## RbAuInCl6 [C2]
r2SCAN+rVV10 results
cell volume per atom: 30.1 Å³ per atom

## InHfF5 [P21/c]
DFT (r2SCAN) results
cell volume per atom: 15.0 Å³ per atom

## MoRh4Zn3 [P4/mmm]
DFT (r2SCAN) results
cell volume per atom: 13.7 Å³ per atom

## MgMnTe4 [P21/c]
r2SCAN+rVV10 results
cell volume per atom: 28.3 Å³ per atom

## CaSc4Au5 [P4/mmm]
DFT (r2SCAN) results
cell volume per atom: 20.1 Å³ per atom

## Ca3Cu3Ge [C2/m]
DFT (r2SCAN) results
cell volume per atom: 21.8 Å³ per atom

## Li3Ni2(CO3)4 [P1]
r2SCAN+U results
cell volume per atom: 10.6 Å³ per atom

## La4RuZn [C2/c]
DFT (r2SCAN) results
cell volume per atom: 31.9 Å³ per atom

## Ta7(P2O7)8 [P-1]
DFT (r2SCAN) results
cell volume per atom: 13.9 Å³ per atom

## RbTl3U2Te6 [C2/m]
r2SCAN+rVV10 results
cell volume per atom: 37.1 Å³ per atom

## RbAuGeSe3 [C2/m]
r2SCAN+rVV10 results
cell volume per atom: 30.4 Å³ per atom

## In4Ga5 [I4/mmm]
DFT (r2SCAN) results
cell volume per atom: 21.7 Å³ per atom

## Ag4CuCl5 [R3m]
r2SCAN+rVV10 results
cell volume per atom: 23.5 Å³ per atom

## Mg2ZnIn8 [P4/mmm]
DFT (r2SCAN) results
cell volume per atom: 24.2 Å³ per atom

## VMo8 [I4/mmm]
DFT (r2SCAN) results
cell volume per atom: 15.4 Å³ per atom

## Fr2LiTaTe4 [Fddd]
r2SCAN+rVV10 results
cell volume per atom: 41.9 Å³ per atom

## K2ErIO6 [R-3m]
DFT (r2SCAN) results
cell volume per atom: 15.4 Å³ per atom

## RaPb2AtF5 [P4/nmm]
DFT (r2SCAN) results
cell volume per atom: 21.4 Å³ per atom

## C13H12N2O2 [Cc]
r2SCAN+rVV10 results
cell volume per atom: 9.4 Å³ per atom

## SrAu2In [R-3m]
DFT (r2SCAN) results
cell volume per atom: 25.4 Å³ per atom

## Ca2YTe3 [Immm]
r2SCAN+rVV10 results
cell volume per atom: 30.5 Å³ per atom

## Na2UTaO6 [P4mm]
r2SCAN+U results
cell volume per atom: 14.1 Å³ per atom

## La4Cu3Sb8 [I-42m]
r2SCAN+rVV10 results
cell volume per atom: 26.1 Å³ per atom

## Na2SnS2F2 [C2/m]
DFT (r2SCAN) results
cell volume per atom: 18.4 Å³ per atom

## NaMg3AlMo5O20 [P-1]
DFT (r2SCAN) results
cell volume per atom: 13.6 Å³ per atom
measured: volume = 13.68 Å³/atom (diffraction)

## YScAl [P-62m]
DFT (r2SCAN) results
cell volume per atom: 25.0 Å³ per atom

## Ba2AuN2 [C2/c]
DFT (r2SCAN) results
cell volume per atom: 24.9 Å³ per atom

## Zn4OF6 [P42/nmc]
DFT (r2SCAN) results
cell volume per atom: 10.8 Å³ per atom

## Y3RuAl3 [C2/m]
DFT (r2SCAN) results
cell volume per atom: 22.8 Å³ per atom

## Ta2VRu [Fm-3m]
DFT (r2SCAN) results
cell volume per atom: 15.6 Å³ per atom

## V6Mn5Ir [Immm]
DFT (r2SCAN) results
cell volume per atom: 13.6 Å³ per atom

## CaYSe2F [P4/nmm]
DFT (r2SCAN) results
cell volume per atom: 22.8 Å³ per atom